DFT results

DFT-r2SCAN run on monoclinic Ca3Ag4In2 intermetallic (C2/m), +1.2% uniaxial strain along [100] finished: lattice parameter along the a axis = 11.43 Å, lattice constant b = 4.745 Å, cell parameter along the c axis = 9.091 Å, ρ_calc = 5.832 g/cm^3, average nearest-neighbor distance = 2.923 Å, minimum first-shell coordination distance d_min of Ca = 3.117 Å
DFT-PBEsol run on PdZn (Pmmn) finished: lattice parameter along the a axis = 2.791 Å, lattice constant b = 3.815 Å, cell parameter along the c axis = 5.274 Å, ρ_calc = 10.16 g/cm^3, average nearest-neighbor distance = 2.594 Å
DFT-r2SCAN run on tetragonal AgPtAu6 intermetallic (I4/mmm) finished: lattice parameter along the a axis = 4.154 Å, cell parameter along the c axis = 15.96 Å, ρ_calc = 17.90 g/cm^3, average nearest-neighbor distance = 2.861 Å, minimum first-shell coordination distance d_min of Ag = 2.851 Å, longest Ag–neighbour distance in the first coordination sphere = 2.938 Å
HSE06+D3 run on trigonal Hf2SSe5Ti (P3m1), +1% biaxial strain in the (0001) plane finished: lattice parameter along the a axis = 3.696 Å, cell parameter along the c axis = 18.59 Å, ρ_calc = 6.282 g/cm^3, average nearest-neighbor distance = 2.602 Å, minimum first-shell coordination distance d_min of Se = 2.577 Å, longest Se–neighbour distance in the first coordination sphere = 2.663 Å
DFT-r2SCAN run on triclinic copper silver niobium oxide (Cu3AgNb4O12) (P1) finished: lattice parameter along the a axis = 5.216 Å, lattice constant b = 5.619 Å, cell parameter along the c axis = 7.766 Å, ρ_calc = 6.310 g/cm^3, average nearest-neighbor distance = 1.937 Å, minimum first-shell coordination distance d_min of O = 1.867 Å
DFT-HSE06 run on monoclinic Bi2Ge2Te5 (Cm), +0.8% biaxial strain in the (100) plane finished: lattice parameter along the a axis = 13.77 Å, lattice constant b = 6.182 Å, cell parameter along the c axis = 9.771 Å, ρ_calc = 6.634 g/cm^3, average nearest-neighbor distance = 2.839 Å, minimum first-shell coordination distance d_min of Bi = 2.918 Å [experiment: unstrained Bi2Ge2Te5 (trigonal, P-3m1): density 7.244 g/cm³ (calculated from lattice parameters)]
DFT-r2SCAN run on tetragonal Zr8In4Cd3Ga intermetallic (I4/mmm), -0.5% uniaxial strain along [001] finished: lattice parameter along the a axis = 6.293 Å, cell parameter along the c axis = 17.19 Å, ρ_calc = 7.784 g/cm^3, average nearest-neighbor distance = 3.066 Å, minimum first-shell coordination distance d_min of In = 3.124 Å, longest In–neighbour distance in the first coordination sphere = 3.147 Å
DFT-r2SCAN run on cubic vanadium chromium germanide (V6CrGe) (Pm-3), at 9 GPa finished: lattice parameter along the a axis = 4.644 Å, ρ_calc = 7.131 g/cm^3, average nearest-neighbor distance = 2.336 Å, minimum first-shell coordination distance d_min of Cr = 2.580 Å, longest Cr–neighbour distance in the first coordination sphere = 2.580 Å, ΔV/V0 = -3.945 %
DFT-HSE06 run on chalcopyrite GeP2Zn, +1% uniaxial strain along [110] finished: lattice parameter along the a axis = 5.498 Å, cell parameter along the c axis = 10.69 Å, ρ_calc = 4.110 g/cm^3, average nearest-neighbor distance = 2.343 Å, minimum first-shell coordination distance d_min of Zn = 2.381 Å, longest Zn–neighbour distance in the first coordination sphere = 2.390 Å [experiment: unstrained GeP2Zn (chalcopyrite, I-42d): a = 5.465, c = 10.771 Å (298 K), density 4.17 g/cm³]
DFT-HSE06 run on orthorhombic CLiN (Pnma) finished: lattice parameter along the a axis = 8.612 Å, lattice constant b = 3.684 Å, cell parameter along the c axis = 6.717 Å, ρ_calc = 1.027 g/cm^3, average nearest-neighbor distance = 1.463 Å, minimum first-shell coordination distance d_min of Li = 2.052 Å [experiment: a = 8.73, b = 3.73, c = 6.52 Å (diffraction, on the paper's own axes), density 1.0755 g/cm³ (orthorhombic)]
DFT-r2SCAN run on monoclinic YCoIn intermetallic (C2/m) finished: lattice parameter along the a axis = 12.12 Å, lattice constant b = 4.148 Å, cell parameter along the c axis = 5.008 Å, ρ_calc = 7.078 g/cm^3, average nearest-neighbor distance = 2.550 Å, conventional unit cell angle β = 101.9 degrees
PBE+U run on tetragonal cesium calcium manganese fluoride (Cs2CaMnF6) (P4/mmm) finished: lattice parameter along the a axis = 4.504 Å, cell parameter along the c axis = 8.921 Å
r2SCAN+D3(BJ) run on triclinic C16H20S2 (P-1), at 2 GPa finished: lattice parameter along the a axis = 6.470 Å, lattice constant b = 7.019 Å, cell parameter along the c axis = 7.448 Å, ρ_calc = 1.492 g/cm^3, average nearest-neighbor distance = 1.153 Å, minimum first-shell coordination distance d_min of H = 1.080 Å
HSE06+D3 run on trigonal Pt4S3Se7Sn (P3m1), -0.75% biaxial strain in the (0001) plane finished: lattice parameter along the a axis = 3.646 Å, cell parameter along the c axis = 27.45 Å, ρ_calc = 8.132 g/cm^3, average nearest-neighbor distance = 2.486 Å, minimum first-shell coordination distance d_min of Sn = 2.651 Å, longest Sn–neighbour distance in the first coordination sphere = 2.660 Å
DFT-r2SCAN run on rhombohedral zinc indium fluoride (ZnInF6) (R-3), -1.2% uniaxial strain along [0001] finished: lattice parameter along the a axis = 5.143 Å, cell parameter along the c axis = 13.83 Å, ρ_calc = 4.625 g/cm^3, average nearest-neighbor distance = 1.954 Å, minimum first-shell coordination distance d_min of In = 2.073 Å, longest In–neighbour distance in the first coordination sphere = 2.073 Å
r2SCAN+D3(BJ) run on Bi4S3Te3 (Cm), +3% biaxial strain in the (0001) plane finished: lattice parameter along the a axis = 7.484 Å, lattice constant b = 4.320 Å, cell parameter along the c axis = 19.32 Å, ρ_calc = 7.050 g/cm^3, average nearest-neighbor distance = 2.982 Å, minimum first-shell coordination distance d_min of Te = 3.037 Å
HSE06+D3 run on monoclinic BF2 (P2_1/c), at 0.5 GPa finished: lattice parameter along the a axis = 4.706 Å, lattice constant b = 6.409 Å, cell parameter along the c axis = 6.327 Å, ρ_calc = 2.069 g/cm^3, average nearest-neighbor distance = 1.322 Å, minimum first-shell coordination distance d_min of B = 1.319 Å [experiment: BF2 (P21/c): a = 4.826 Å (single crystal, single-crystal X-ray diffraction, on the paper's own axes); BF2 (monoclinic, P21/c) at ambient pressure: density 1.92 g/cm³ (calculated from unit cell)]
DFT-PBEsol run on Mn3AlTe6 (Pm), at 1.5 GPa finished: lattice parameter along the a axis = 6.785 Å, lattice constant b = 3.909 Å, cell parameter along the c axis = 9.459 Å, ρ_calc = 6.464 g/cm^3, average nearest-neighbor distance = 2.636 Å, minimum first-shell coordination distance d_min of Te = 2.560 Å
DFT-PBEsol run on CoPd5 (P-6m2) finished: lattice parameter along the a axis = 2.713 Å, cell parameter along the c axis = 13.20 Å, ρ_calc = 11.66 g/cm^3, average nearest-neighbor distance = 2.634 Å, minimum first-shell coordination distance d_min of Co = 2.554 Å, longest Co–neighbour distance in the first coordination sphere = 2.713 Å
DFT-r2SCAN run on NbRu3O8 (C2/m), +1% biaxial strain in the (001) plane finished: lattice parameter along the a axis = 9.303 Å, lattice constant b = 6.181 Å, cell parameter along the c axis = 4.549 Å, ρ_calc = 6.655 g/cm^3, average nearest-neighbor distance = 1.970 Å, minimum first-shell coordination distance d_min of Nb = 1.986 Å
HSE06+D3 run on rhombohedral CTe2 (R-3c), at 1 GPa finished: lattice parameter along the a axis = 12.79 Å, cell parameter along the c axis = 16.51 Å, ρ_calc = 4.550 g/cm^3, average nearest-neighbor distance = 1.895 Å, avg. 1NN shell distance (Te site) = 1.895 Å
DFT-r2SCAN run on trigonal Al2Ga2NP3 (P3m1) finished: lattice parameter along the a axis = 3.673 Å, cell parameter along the c axis = 12.15 Å, ρ_calc = 3.514 g/cm^3, average nearest-neighbor distance = 2.198 Å
HSE06+D3 run on IF5 (Cmc21) finished: lattice parameter along the a axis = 6.658 Å, lattice constant b = 7.162 Å, cell parameter along the c axis = 8.552 Å, ρ_calc = 3.614 g/cm^3, average nearest-neighbor distance = 1.863 Å, minimum first-shell coordination distance d_min of I = 1.816 Å [experiment: IF5 (C2/c): density 3.75 g/cm³ (273 K)]
DFT-r2SCAN run on orthorhombic magnesium tantalum oxide (Mg3TaO4) (Cmmm) finished: lattice parameter along the a axis = 6.226 Å, lattice constant b = 8.736 Å, cell parameter along the c axis = 2.885 Å, ρ_calc = 6.728 g/cm^3, average nearest-neighbor distance = 2.095 Å
DFT-HSE06 run on rhombohedral cesium copper fluoride (CsCuF6) (R-3) (remark: doubtful: two programs disagree under PBEsol) finished: lattice parameter along the a axis = 7.895 Å
r2SCAN+D3(BJ) run on monoclinic C10H4Cl4N2O2 (C2/c), at 1.5 GPa finished: lattice parameter along the a axis = 17.35 Å, lattice constant b = 3.991 Å, cell parameter along the c axis = 17.20 Å, ρ_calc = 2.023 g/cm^3, average nearest-neighbor distance = 1.347 Å, minimum first-shell coordination distance d_min of C = 1.083 Å
DFT-r2SCAN run on LuNbO4 (I41/amd) finished: lattice parameter along the a axis = 7.153 Å, cell parameter along the c axis = 6.607 Å, ρ_calc = 6.521 g/cm^3, average nearest-neighbor distance = 1.907 Å
DFT-r2SCAN run on NaCuIn2Se4 (Fmm2) finished: lattice parameter along the a axis = 8.449 Å, lattice constant b = 8.454 Å, cell parameter along the c axis = 12.20 Å, ρ_calc = 4.817 g/cm^3, average nearest-neighbor distance = 2.521 Å
DFT-r2SCAN run on triclinic Ba8GeP8Sn3 (P1), -0.8% biaxial strain in the (001) plane finished: lattice parameter along the a axis = 7.612 Å, lattice constant b = 8.694 Å, cell parameter along the c axis = 9.777 Å, ρ_calc = 4.720 g/cm^3, average nearest-neighbor distance = 2.736 Å, minimum first-shell coordination distance d_min of P = 2.298 Å
DFT-PBEsol run on FePdPt2Ni4 (P-4m2), at 6 GPa finished: lattice parameter along the a axis = 3.622 Å, cell parameter along the c axis = 14.66 Å, ρ_calc = 13.60 g/cm^3, average nearest-neighbor distance = 2.536 Å, minimum first-shell coordination distance d_min of Ni = 2.513 Å, longest Ni–neighbour distance in the first coordination sphere = 2.652 Å
DFT-r2SCAN run on orthorhombic Y2TaCo2 intermetallic (Immm), +3% biaxial strain in the (001) plane (remark: doubtful) finished: lattice parameter along the a axis = 3.925 Å, average nearest-neighbor distance = 2.680 Å, minimum first-shell coordination distance d_min of Ta = 2.488 Å, longest Ta–neighbour distance in the first coordination sphere = 2.488 Å
DFT-PBEsol run on tetragonal AgF2LiPb2Te2 (P-4m2) finished: lattice parameter along the a axis = 4.249 Å, cell parameter along the c axis = 9.559 Å, ρ_calc = 7.914 g/cm^3, average nearest-neighbor distance = 2.683 Å